Computed values

crystal, space group, case, method, remark, result, measured
orthorhombic GeS, "Pnma, no. 62", -, LDA, -, computed direct band gap 1.074 eV, "smallest direct gap = 1.7 eV (single crystal, 20 K, photoreflectance)"
EuSrAsI, "R3m, no. 160", "(11-20) face, t_film = 4.5 Å", PBEsol, -, highest spin moment of any atom 6.658 Bohr magnetons, -
GeSi2O6, "C2, no. 5", "neutral vacancy on the Ge sublattice (V_Ge), 36-atom cell, μi = μi(pure element)", PBE, -, formation energy E_f 12.39 eV, -
Ti3Mo3Al2C4, "P3m1, no. 156", "neutral vacancy on the Ti sublattice (V_Ti) (site 1 of 3), 48-atom cell, μi = μi(pure element)", PBE, -, formation energy E_f 5.06 eV, -
TiPtSi2, "Pmn21, no. 31", "(100) face, t_film = 7.1 Å", PBE, -, density of states within about 0.2 eV of the Fermi energy 0.617 states/eV per atom, -
GeSSe, "Cc, no. 9", "Ga incorporated on the Ge sublattice (Ga_Ge), 25% Ga-doped", PBE, -, a-axis length 8.195 angstrom; b-axis length 7.939 angstrom; c-axis length 6.241 angstrom; average bond length at the dopant site (4 nearest neighbors) 2.400 angstrom; volumetric strain based on volume per atom -3.701 %, -
Ti4Al2CN, "P-3m1, no. 164", "(11-20) face, t_film = 7.6 Å", LDA, -, work function 3.37 eV, -
TiSiC2, "P3m1, no. 156", "(11-20) face, t_film = 6.5 Å", HSE03, -, computed direct band gap 1.378 eV, -
Al2BAs3, P3m1, "neutral As-on-Al antisite (site 2 of 2), 24-atom cell", PBE, doubtful, total spin moment per cell 0.215 Bohr magnetons; highest spin moment of any atom 0.025 Bohr magnetons, -
NbWS2Se2, P-6m2, "neutral Se vacancy, 24-atom cell, from the pure elements", PET-OMat-S (machine-learned potential), doubtful: it includes the strain energy of another functional's geometry, formation energy E_f 3.18 eV, -
In2Ga2AlP5, R3m, -, LDA, -, conduction-band effective mass 0.10 m_0, -
HfZrTiGeO8, "P2, no. 3", -, PBEsol, doubtful, conduction-band effective mass 1.13 m_0, -